Simulation summary

According to r2SCAN, GeNb<sub>2</sub>O<sub>6</sub> [Cc] has an electronic permittivity of 5.85, an ionic permittivity of 30.9, a refractive index of 2.42, a birefringence of 0.195, a reflectance below the gap of 0.172 and an electronic polarisability of 16.9 Å³ per formula unit. At the HSE06 level, Sc<sub>2</sub>SrF<sub>8</sub> [C2/m] shows an electronic permittivity of 2.50, a refractive index of 1.58, a birefringence of 0.034, a reflectance below the gap of 0.051 and an electronic polarisability of 10.1 Å³ per formula unit. At the HSE06 level, ZnS [P3m1] shows an electronic permittivity of 5.13, a refractive index of 2.26, a birefringence of 0.008, a reflectance below the gap of 0.150 and an electronic polarisability of 5.41 Å³ per formula unit. Experimentally, ZnS (F-43m) has a refractive index of 2.34 (at 671 nm). Experimentally, ZnS (cubic, F-43m) has an electronic permittivity of 5.13. Experimentally, ZnS (wurtzite, P63mc) has a size of the birefringence of 0.004 (single crystal, at 1400 nm). According to r2SCAN, Pd2P2O7 [C2/c] has an electronic permittivity of 4.40, an ionic permittivity of 1.89, a refractive index of 2.10, a birefringence of 0.225, a reflectance below the gap of 0.126 and an electronic polarisability of 17.7 Å³ per formula unit.